Computed values

We ran PBEsol on cubic ZnO (space group F-43m, No. 216) (uniaxial strain ε = -1.5% along [111]) and found that its average volume per atom is 12 Å³ per atom. When unstrained ZnO (P63mc) is measured, the volume is 11.90 Å³/atom (298 K, diffraction). We ran PBE+D4 on β-Li3N and found that its computed direct band gap is 2.205 eV.